Calculated properties

Calculations on hexagonal PtIr$_3$Cu$_6$ in P$\bar{6}$m2 with DFT-PBEsol yield a mean atomic volume of 12.9 Å³/atom.

Calculations on monoclinic Ni$_4$Si$_3$Ge in Pm with DFT-PBE yield a mean atomic volume of 12.7 Å³/atom.

With DFT-PBE, we obtain for orthorhombic CoMn$_2$Nb$_3$Si$_3$ in Amm2 a mean atomic volume of 13.9 Å³/atom.

With DFT-PBEsol, we obtain for BaSrTi2O6 in Cm (+4.5% biaxial strain in the (001) plane) a mean atomic volume of 13.0 Å³/atom.

Calculations on rhombohedral AlSc$_4$N$_5$ in R$\bar{3}$m with BLYP yield a mean atomic volume of 11.3 Å³/atom.

With LAK, we obtain for trigonal Pb$_3$Ge$_2$Si in P3m1 (P = 1.5 GPa) a mean atomic volume of 32.6 Å³/atom.

With GFN1-xTB (tight binding), we obtain for rock-salt InAs in Fm-3m a mean atomic volume of 19.5 Å³/atom. In the lab, InAs (F-43m) shows a volume of 27.79 Å³/atom (diffraction).

Calculations on filled skutterudite Fe$_4$LaP$_{12}$ (under uniaxial strain of -1.6% in the [111] direction) with DFT-PBE yield a mean atomic volume of 14.1 Å³/atom. Measurements on unstrained Fe4LaP12 (Im-3) find a volume of 14.13 Å³/atom (diffraction).

With DFT-PBE, we obtain for MoCoCu2 in Amm2 (+3% uniaxial strain along [100]) a mean atomic volume of 12.8 Å³/atom.

With DFT-PBEsol, we obtain for hexagonal Sn$_3$Mn$_6$ScSi$_3$ in P$\bar{6}$m2 (biaxially strained by -1.2% in the (0001) plane) a mean atomic volume of 14.5 Å³/atom.

With DFT-r2SCAN, we obtain for Ti in Im-3m a mean atomic volume of 17.2 Å³/atom. Measurements on it find a volume of 17.68 Å³/atom (298 K, diffraction).

Calculations on hexagonal Ga$_6$Cr$_6$Lu in P6/mmm with DFT-PBE yield a mean atomic volume of 14.7 Å³/atom.

Calculations on WMoSTe3 in P3m1 with rev-vdW-DF2 yield a mean atomic volume of 24.0 Å³/atom.

With DFT-PBE, we obtain for NdCo3Si2 in Imma a mean atomic volume of 14.1 Å³/atom.

Calculations on trigonal Ga$_4$Te$_3$Se in P$\bar{3}$m1 (P$\bar{3}$m1 ordering, 0% unlike pairs) with r²SCAN+D3(BJ) yield a mean atomic volume of 29.0 Å³/atom.

Calculations on rhombohedral BiZnF$_6$ in R$\bar{3}$ with DFT-PBE yield a mean atomic volume of 17.1 Å³/atom.